D03 Mn3Ga [Fm-3m] by MACE-MPA-0 (machine-learned potential) (remark: not the ground state) → E_f -0.05 eV/atom
O [Cmcm] by r2SCAN+rVV10 → volume per atom 10.9 Å^3/atom
N2 O1 Ta1 Y1 [C2/m] by HSE06 → calculated Eg 1.67 eV [observed: N2 O1 Ta1 Y1 (alloy, Pnma): band gap = 2.1 eV (diffuse reflectance)]
tungsten mononitride (WN) [P63mc], starting from the P63mc structure by LDA (remark: doubtful: it includes the strain energy of another functional's geometry) → E_f -0.62 eV/atom [observed: WN (phase not stated): formation enthalpy = -24 kJ/mol, or -0.124 eV/atom]